crystal & symmetry & case & experiment & theory & result \\
\hline
barium carbonate & R$\bar{3}$c & - & BaCO3 (Pnma): volume 15.23 Å³/atom (298 K, diffraction) & PBE0 & volume 17 Å³/atom \\
strontium dihydride & Fm$\bar{3}$m & gap: HSE06, wavelength: 589, thickness: 500 & - & r²SCAN with independent particles and HSE06's gap & electronic permittivity by independent particles 3.16 \\